DFT results

| crystal | space group | lab value | method | average volume per atom [Å³ per atom] |
|---|---|---|---|---|
| LaRh3C | Pm-3m | - | r2SCAN | 15.2 |
| YbPdZn | P-62m | - | r2SCAN | 19.2 |
| CsRh2S2 | I4/mmm | - | r2SCAN | 22.2 |
| BaNiGe | Pnma | volume = 25.03 Å³/atom (293 K, diffraction) | r2SCAN | 25.2 |
| Na2BeFeF6 | Immm | - | r2SCAN+U | 10.8 |
| Pb3Ti2O7 | Imm2 | - | r2SCAN | 14.6 |
| MgGeTeO6 | P312 | - | HSE06 | 10.8 |
| Y2CTe | R-3m | - | r2SCAN | 22.4 |
| SrErGa | Pnma | - | r2SCAN | 29.8 |
| barium hexafluorogermanate | R-3m | volume = 13.63 Å³/atom (diffraction) | r2SCAN+rVV10 | 13.5 |
| HfTe | P4/nmm | - | r2SCAN | 25.8 |
| CsCuCd2Te3 | Ama2 | - | r2SCAN+rVV10 | 34.1 |
| η-carbide Nb3Cr3C | - | - | r2SCAN | 13.6 |
| Y2HgH2 | I4/mmm | - | r2SCAN | 17.0 |
| Lu2Ni2Pb | Cmmm | - | r2SCAN+rVV10 | 19.3 |
| CuSi2P3 | Cc | - | r2SCAN | 17.8 |
| LuNiP | I4_1md | - | r2SCAN | 15.9 |
| beta-lithium gallate | - | volume = 10.75 Å³/atom (diffraction) | HSE06 | 10.8 |
| ScZr | P-6m2 | - | r2SCAN | 24.0 |
| barium metaphosphate | P1 | BaP2O6 (P212121): volume = 13.95 Å³/atom (293 K, diffraction) | r2SCAN | 15.2 |
| Ba2WO3F4 | Cc | volume = 15.59 Å³/atom (diffraction) | r2SCAN | 15.7 |
| KNb2S4 | P-6m2 | - | r2SCAN+rVV10 | 22.3 |
| Zr4Nb5Al3 | Amm2 | - | PBEsol | 18.8 |
| PtBr2F2 | Cmmm | - | r2SCAN+rVV10 | 18.8 |
| Pt2Ge6Ir2S7 | Cmc2_1 | - | r2SCAN | 17.8 |
| FeAuSe2 | I-42d | - | r2SCAN+rVV10 | 23.1 |
| GeSbTe3 | R3m | - | optB86b-vdW | 29.9 |
| YP2O6F | C2 | - | LDA | 13.4 |
| KPbLaCl6 | P-6 | - | r2SCAN+rVV10 | 25.4 |
| HfNb4SnC4 | R-3m | - | r2SCAN | 13.4 |
| hydrogen chloride | R-3c | HCl (Cmc21): volume = 19.77 Å³/atom (diffraction) | r2SCAN+D4 | 19.7 |
| ScFeSb | F-43m | - | r2SCAN | 20.3 |